## Li2NbBiO6 (R3)
GGA-PBEsol results
enthalpy of formation: -1.86 eV atom⁻¹

## Al5NP4 (Imm2)
PBE+D3 results
enthalpy of formation: -0.71 eV atom⁻¹

## MgZnFe2F10 (C2)
LAK results
remark: not the ground state; doubtful: it includes the strain energy of another functional's geometry
enthalpy of formation: -2.99 eV atom⁻¹

## CdIn2SnO6 (P-6m2)
PBE+D3(BJ) results
enthalpy of formation: -1.36 eV atom⁻¹

## TiReSe4 (P-6m2)
MACE-MPA-0 (machine-learned potential) results
remark: doubtful: it includes the strain energy of another functional's geometry
enthalpy of formation: -0.53 eV atom⁻¹

## In3Pb2Se2 (R-3m)
PW91 results
remark: doubtful: it includes the strain energy of another functional's geometry
enthalpy of formation: -0.01 eV atom⁻¹

## K3RbSeTe4 (Ima2)
PBEsol+D3 results
enthalpy of formation: -0.61 eV atom⁻¹

## ZrC (R3m)
GGA-PBEsol results
enthalpy of formation: -0.28 eV atom⁻¹
lab value: ZrC (Fm-3m): formation enthalpy = -207.1 kJ/mol (298 K)